First-principles data

We ran HSE06 on Ba2BiBrCl6 (Immm) and found that its theoretical electronic band gap is 3.05 eV.
We ran GGA-PBEsol on La5YF18 (C2) and found that its theoretical electronic band gap is 6.35 eV.
When Cs2Sn2O3 (Pm-3m) is calculated with G0W0 with spin-orbit coupling, the theoretical electronic band gap is 3.33 eV.
We ran r²SCAN on orthorhombic polyethylene (polythene) and found that its theoretical electronic band gap is 6.77 eV.
We ran HSE06 on Li3AlAs2 (Ibam) and found that its theoretical electronic band gap is 1.70 eV.
We ran r²SCAN on Na2Zn(CO3)2 (R-3) and found that its theoretical electronic band gap is 4.39 eV.
We ran DD-r²SCANH with spin-orbit coupling on caesium dichlorobromide (R-3m) and found that its theoretical electronic band gap is 4.92 eV.
Experiment gives KIO3 (P1) an optical gap of 4.02 eV (single crystal, 298 K, optical absorption edge). We ran HSE06 on potassium iodate (I23) and found that its theoretical electronic band gap is 4.07 eV.
We ran HSE06 on rubidium stannate (Cmcm) and found that its theoretical electronic band gap is 3.93 eV.
When soda ash (C2/c) is calculated with HSE06, the theoretical electronic band gap is 5.53 eV.
When KBeAs (P63/mmc) is calculated with HSE06, the theoretical electronic band gap is 1.71 eV.
When ScBC (P-6m2) is calculated with GGA-PBEsol, the theoretical electronic band gap is 0.00 eV.
When Ba3GaS4Cl (I4/mcm) is calculated with r²SCAN+rVV10, the theoretical electronic band gap is 3.30 eV.
As measured, CuI (F-43m) has a band gap of 2.94 eV (300 K, direct). We ran DD-r²SCANH with spin-orbit coupling on gamma-cuprous iodide (F-43m) and found that its theoretical electronic band gap is 2.91 eV.
When KNaPdTe2 (Cmc21) is calculated with DD-r²SCANH with spin-orbit coupling, the theoretical electronic band gap is 1.44 eV.
We ran DD-RSH-CAM with spin-orbit coupling on LiGeBr3 (R3c) and found that its theoretical electronic band gap is 4.33 eV.
We ran r²SCAN+rVV10 on LuAuO2 (R-3m) and found that its theoretical electronic band gap is 2.69 eV.
We ran G0W0 with spin-orbit coupling on CaZn2AsP (P2/m) and found that its theoretical electronic band gap is 1.52 eV.
We ran HSE06 on LiAsF6·3H2O (P63mc) and found that its theoretical electronic band gap is 6.26 eV.
When Cs2KLaF6 (Fm-3m) is calculated with HSE06, the theoretical electronic band gap is 8.10 eV.
When Fr2NaYF6 (Fm-3m) is calculated with HSE06, the theoretical electronic band gap is 8.48 eV.
Experiment gives TeO2 (amorphous) an optical gap of 3.44 eV. We ran HSE06 on TeO2 (P-421m) and found that its theoretical electronic band gap is 4.18 eV.
We ran HSE06 on Cs2PdP2 (Cmcm) and found that its theoretical electronic band gap is 1.50 eV.
When LiSi2N3 (Cmc21) is measured, the optical gap is 6.4 eV (the energy of exciton creation, at an unstated temperature, by diffuse reflectance). When LiSi2N3 (Cmc21) is calculated with HSE06, the theoretical electronic band gap is 6.50 eV.